Calculated properties

Task: estimate the DFT-HSE06 result for a (010)-cut slab of Ba2Ag2Sn (roughly 13 angstroms thick, using the ordered phase's crystallographic axes, outermost silver atoms replaced by zinc) (remark: doubtful: this k-mesh is coarse for a metal).
Answer: work function 2.63 eV

Q: What does DFT-PBEsol give for the (11-20) surface of TlAsF6 (#148) (d_slab = 11.3 Å)?
A: The electron affinity is 4.64 eV.

Q: What does DFT-PBEsol give for Ca_In in InSb (#156) (on 1 of 18 sublattice sites)?
A: The lattice constant a is 4.613 Å, the lattice constant c is 7.618 Å, the mean distance from the doped site to its 4 nearest neighbours is 2.999 Å and the change in volume per atom is 1.148 %.

Q: What does DFT-r2SCAN give for the (10-11) surface of Mg2Sc2Pt3 (R-3m) (11.6 Å film)?
A: The mean distance to the nearest neighbour is 2.630 Å, the distance between the film's outermost nuclei is 10.50 Å and the shortest distance between two atoms is 2.538 Å.

Q: What does SG4 give for stannite Cu2CdGeS4?
A: The theoretical widest gap near the Fermi level is 0.465 eV and the theoretical gap between filled and empty levels is 0.465 eV.
Experiment gives Cu2CdGeS4 (orthorhombic wurtzite-like, Pmn21) a band gap of 2.05 eV (quoted from earlier experiment).

Task: estimate the DFT-PBEsol result for Ag substituting for In in Nb3In (Pm-3n) (1 in 8).
Answer: density of states within about 0.4 eV of the Fermi level 1.284 states/eV per atom

Q: What does rMS-RPBEl give for the (001) surface of IrSb2 (#14) (d_slab = 9.1 Å) (remark: doubtful: it includes the strain energy of another functional's geometry)?
A: The surface energy is 1.03 J/m2.

Task: estimate the MS1 result for the (001) surface of orthorhombic CaZrO3 (Pnma) (5.6 Å film).
Answer: ionization energy 5.63 eV